First-principles data

Q: What does DFT (LDA) give for NbTaK2O6 (P4/mmm)?
A: The C33 is 470.6 GPa, the C44 is 97.88 GPa, the polycrystalline Poisson's ratio ν (Hill average) is 0.246, the longitudinal sound speed in the polycrystalline material is 8.006 km s⁻¹, the transverse acoustic velocity vT in polycrystalline form is 4.647 km s⁻¹ and the Debye temperature (elastic) is 663.0 K.

Task: estimate the DFT-PBEsol result for NaCdSb (P4/nmm).
Answer: C33 49.90 GPa, C44 10.65 GPa, polycrystalline Poisson's ratio ν (Hill average) 0.320, longitudinal sound speed in the polycrystalline material 2.989 km s⁻¹, transverse acoustic velocity vT in polycrystalline form 1.538 km s⁻¹ and Debye temperature (elastic) 171.3 K
Measurements on NaCdSb (Pnma) find a longitudinal speed of sound of 2.836 km/s (ceramic, measured speed of sound) and a transverse speed of sound of 1.56 km/s (at room temperature, by ultrasonic echoes).